First-principles data

Crystal; Space group; System; expt.; Functional; Remark; Highest Γ-point phonon frequency [1/cm]
Hf2GeSiO8; C2/m, monoclinic; -; -; SevenNet-0+D3(BJ) (machine-learned potential); without LO-TO splitting; 822
Mg2BeN2; I4/mmm, tetragonal; -; -; r2SCAN; without LO-TO splitting; 1290
ordered Ta0.5Nb2.5Ru; I4/mmm, tetragonal; -; -; PBEsol; without LO-TO splitting; 246
MoNi; P4/mmm, tetragonal; in the unit cell of MoIr; -; HSE06; "doubtful: the cells may be in different spin or electronic states, so their differences needn't come from the stated change; without LO-TO splitting"; 214
HfIr2Ga; I4/mmm, tetragonal; biaxially strained by -2.4% in the (001) plane, cell otherwise fixed; -; PET-OMat-S (machine-learned potential); without LO-TO splitting; 212
hexagonal cadmium telluride; -; ε_[0001] = -1%, uniaxial; unstrained CdTe (F-43m): highest zone-centre phonon = 141 cm⁻¹ (Raman scattering); r2SCAN; without LO-TO splitting; 145
bismuth sulfobromide (BiSBr); P21/m, monoclinic; -; BiSBr (Pnma): highest zone-centre phonon = 287 cm⁻¹ (at room temperature, by Raman spectroscopy, on crystals); rVV10; without LO-TO splitting; 245
La3In2Ga; P-3m1, trigonal; [11-20] axis strained by +1.5%, remaining dimensions unchanged; -; PET-OMAD-S (machine-learned potential); without LO-TO splitting; 128
Ge5SSeTe3; Cm, monoclinic; under biaxial strain of +2% in the (001) plane; -; PET-OMAD-S (machine-learned potential); without LO-TO splitting; 236
ordered GaSb0.75P0.25; P-43m, cubic; ε_[111] = -4.5%, uniaxial; -; LDA; without LO-TO splitting; 342
Cs3K2AuSb2; R-3m, rhombohedral; under biaxial strain of +2.4% in the (0001) plane; -; r²SCAN+D3(BJ); without LO-TO splitting; 166
W2TiMoSe8; Pmm2, orthorhombic; strained +2.25% in shear between [010] and [100]; -; r²SCAN+rVV10; without LO-TO splitting; 333
Li2HgSnSeTe3; Cm; +0.8% uniaxial strain along [010]; -; HSE06; without LO-TO splitting; 343
D022 Pd3In; -; external pressure of 2.5 GPa; -; r2SCAN; without LO-TO splitting; 206
Zr2CrAu; Fm-3m, cubic; in the unit cell of Zr2MoAu; -; PET-OMat-S (machine-learned potential); without LO-TO splitting; 167
MgPb2S3; Immm, orthorhombic; -; -; r2SCAN; without LO-TO splitting; 247
arsenic triselenide (As2Se3); P-3m1, trigonal; -; -; LDA; without LO-TO splitting; 256
In3PAsSb; C2221; -; -; r2SCAN; without LO-TO splitting; 311
ordered Mg0.8Zn0.2O; Immm, orthorhombic; -; -; rigid-ion Morse (force field); without LO-TO splitting; 676
bismuth oxyfluoride (BiOF); R-3m, rhombohedral; in the unit cell of ErOF; -; r2SCAN; without LO-TO splitting; 542
2H-silver; -; strained +2.25% in shear between [11-20] and [0001]; -; r2SCAN; without LO-TO splitting; 161
Sr3Se2Te; P-3m1, trigonal; -; -; r2SCAN; without LO-TO splitting; 177
Te2Se; P63mc, hexagonal; -; -; LDA; without LO-TO splitting; 197
AuGeP2; I-42d; -; -; MACE-MPA-0 (machine-learned potential); without LO-TO splitting; 262
Cd3In2GaP3Se3; Cm; +0.8% biaxial strain in the (010) plane; -; PBEsol; without LO-TO splitting; 340
Sn2GePb5; Cmm2, orthorhombic; under biaxial strain of +2% in the (001) plane; -; r2SCAN; without LO-TO splitting; 181
ZrIr2Pd; P4/mmm, tetragonal; in the unit cell of ZrIr2Ni; -; HSE12s; without LO-TO splitting; 250
lithium aluminum disulfide (LiAlS2); R-3m, rhombohedral; -; -; vdW-DF2; without LO-TO splitting; 585
BaCuZnGa; R3m, rhombohedral; -; -; r2SCAN; without LO-TO splitting; 204
NaBrF2; P63/mmc, hexagonal; -; -; BEEF-vdW; without LO-TO splitting; 483
Na2BaO2; P-3m1, trigonal; -; -; PBEsol; without LO-TO splitting; 378
MnSF; P3m1, trigonal; -; -; r²SCAN+rVV10; "not the ground state; without LO-TO splitting"; 332